DFT results

Formula; Space group; System; experimental value; Functional; Remark; Result
SrCaAu2Zn2; P-3m1; (11-20) surface, 6.8 Å film; -; r2SCAN; -; work function 3.27 eV
ordered Hg0.4Zn0.6Se; Cm; neutral zinc-on-mercury antisite (site 2 of 2), 30-atom supercell, elemental reference states; -; r2SCAN; -; formation energy -1.33 eV
ZrMoGe; Pnma; (001) facet, 16.6 Å thick film; -; HSE06; -; density of states within about 0.2 eV of the Fermi level 0.454 states/eV per atom
chalcopyrite silver aluminum disulfide; -; ruthenium on the aluminum site, 1 in every 10 substituted; undoped AgAlS2 (I-42d): band gap = 3.13 eV (single crystal, room-temperature gap); LDA; doubtful; calculated widest gap near the Fermi level 0.317 eV
Si4CGe3; Pmm2; neutral silicon-on-germanium antisite (site 2 of 2), 32-atom supercell, elemental reference states; -; PET-MAD-S 1.6 (machine-learned potential); -; formation energy -0.02 eV
Ba2Pd6GeAs; R-3m; -; -; BLYP; -; density of states within about 0.4 eV of the Fermi level 0.357 states/eV per atom
orthorhombic calcium hafnate; -; neutral hafnium monovacancy, 40-atom supercell; -; r2SCAN+D3(BJ)-ATM; -; "net spin moment of the cell 4 μB; largest spin moment on one atom 0.715 μB"
ScZr4In; Cmmm; (010) facet, 14.1 Å thick film; -; PBEsol; -; surface energy 2.00 J/m2
Mg2LaPt; Cmcm; (010) facet, 10.3 Å thick film; -; r2SCAN+SOC; -; work function 2.67 eV
HfAuIn; Cmcm; copper on the gold site, 1 in every 10 substituted; -; PBEsol; -; density of states within about 0.4 eV of the Fermi level 0.381 states/eV per atom
BaSrRu2O6; I-42m; niobium on the ruthenium site, 1 in every 6 substituted; -; optB88-vdW; doubtful: it includes the strain energy of another functional's geometry; substitution energy -6.74 eV
Al5As3Se3; Pm; neutral selenium monovacancy (2-fold site), 33-atom supercell; -; r2SCAN; -; "mean outward shift of the defect site's first shell of neighbours -0.334 Å; largest shift of a host atom 0.433 Å"
KRhTe2; P-3m1; iridium on the rhodium site, 1 in every 9 substituted; -; HISS; -; "calculated widest gap near the Fermi level 1.234 eV; calculated gap between filled and empty levels 1.234 eV"
CoAlSi; F-43m; iridium on the cobalt site, 1 in every 8 substituted; -; r2SCAN; -; substitution energy -0.95 eV
La4GeSb; -; (001) slab, slab thickness of about 9 Å, indexed in the ordered cell, Sb atoms nearest the surface replaced with P; -; PBEsol; -; work function 3.17 eV
Hf3W3C4Si2; P3m1; -; -; MVS; -; density of states within about 0.4 eV of the Fermi level 0.384 states/eV per atom